First-principles data

Compound	Space group	System	Method	Result	experiment
Ga₆Te₄SeS	No. 8	nanosheet, number of layers: 2	N12	calculated smallest direct gap 1.433 eV	-
rubidium hafnium chloride Rb₂HfCl₆	No. 148	-	N12-SX	calculated smallest direct gap 5.564 eV	-
sodium carbide NaC	No. 71	(010) face, film 10.8 angstroms in thickness	HSE12	calculated smallest direct gap 4.964 eV	-
yttrium tungsten nitride YWN₃	No. 40	(100) face, film 3.7 angstroms in thickness	TM	calculated smallest direct gap 1.511 eV	-
zinc rhenium oxide ZnRe₂O₈	No. 164	-	HSE06+D3(BJ)	calculated smallest direct gap 5.379 eV	-
Pb2SeTe	P4/nmm	(100) surface, 8.9 Å film	r2SCAN	calculated smallest direct gap 1.210 eV	bulk PbSe0.5Te0.5 (alloy, Fm-3m): band gap = 0.3 eV (300 K, optical gap)
gamma′-GaSe	-	nanosheet, 1 monolayer	r2SCAN+rVV10	calculated smallest direct gap 2.473 eV	bulk GaSe (2H epsilon layered hexagonal, P-6m2): smallest direct gap = 2.02 eV (300 K, optical absorption)
strontium magnesium selenide SrMgSe₂	No. 166	(112̄0) face, film 10.3 angstroms in thickness	PBEsol+D3	calculated smallest direct gap 1.504 eV	-
MgHg2SSe2	Cmc21	-	r2SCAN+D3(BJ)-ATM	calculated smallest direct gap 0.803 eV	-
In₃Al₂P₃Sb₂ (010) surface	No. 8	film 8.4 angstroms in thickness	HSEsol	calculated smallest direct gap 1.882 eV	-
cesium rubidium scandium fluoride Cs₂RbScF₆	No. 225	(110) face, film 9.9 angstroms in thickness	HISS+SOC	calculated smallest direct gap 8.077 eV	-
NaLi₄NBr₂	No. 166	-	HSE06	calculated smallest direct gap 2.534 eV; hole mass (harmonic mean over directions) 1.069 m_e	-
In₃Ga₃SSe₅	No. 8	nanosheet, 1 monolayer	r2SCAN+rVV10	calculated smallest direct gap 2.178 eV	-
strontium calcium germanide SrCaGe	No. 129	(100) face, film 12.2 angstroms in thickness	GW (G0W0@r2SCAN)	calculated smallest direct gap 0.718 eV	-
ScSiSe3	R-3	sheet, 4 layers	rVV10	calculated smallest direct gap 1.324 eV	-
KHSe₃	No. 2	-	LDA	calculated smallest direct gap 0.876 eV	-
KHBr2	P63/mmc	(11-20) surface, 7.7 Å film	HSEsol	calculated smallest direct gap 5.500 eV	-
cadmium mercury sulfide Cd₂HgS₃	No. 156	(112̄0) face, film 6.2 angstroms in thickness	PBE0@PBE	calculated smallest direct gap 2.994 eV	-
InGa₄AsSb₄ (112̄0) surface	No. 160	film 6.5 angstroms in thickness	HSE06	calculated smallest direct gap 0.945 eV	-
zinc oxide ZnO	No. 160	(112̄0) face, film 6.4 angstroms in thickness	r2SCAN+D3(BJ)-ATM	calculated smallest direct gap 1.826 eV	bulk ZnO (wurtzite, P63mc): band gap = 3.4 eV (300 K)
GaAlSb2	Pmn21	(100) surface, 8.7 Å film	MS1	calculated smallest direct gap 1.535 eV	-
mercury bismuth arsenide HgBiAs	No. 160	(112̄0) face, film 10.0 angstroms in thickness	PBEsol	calculated smallest direct gap 0.557 eV	-
Cu₂TeCl₆	No. 148	nanosheet, 1 monolayer	LDA	calculated smallest direct gap 1.712 eV	-
SrSeO₃ (100) surface	No. 11	film 12.6 angstroms in thickness	HSE12	calculated smallest direct gap 5.686 eV	-